Computed values

## GeO$_2$Zn (#129)
LDA results
atomic volume: 12.5 Å3/atom

## TiSi2GeO8 (P-1), at 8 GPa
rigid-ion Morse (force field) results
atomic volume: 8.9 Å3/atom

## GeBi2In2Te7 (P-3m1)
rev-vdW-DF2 results
atomic volume: 32.0 Å3/atom

## Ga$_3$InSe$_3$Te (#156), 6 GPa
r2SCAN+D4 results
atomic volume: 23.8 Å3/atom

## magnesium gallium selenide (#121)
PET-OMat-S (machine-learned potential) results
atomic volume: 26.1 Å3/atom

## LaO$_6$RbSrTe (#216), 3 GPa
PBE results
atomic volume: 15.6 Å3/atom

## hcp Fe (P63/mmc)
PBE results
remark: doubtful
atomic volume: 10.2 Å3/atom
experiment: Fe (Im-3m): volume = 11.73 Å³/atom (diffraction)

## BaMgBiCl (P4/nmm)
RPBE results
atomic volume: 38.0 Å3/atom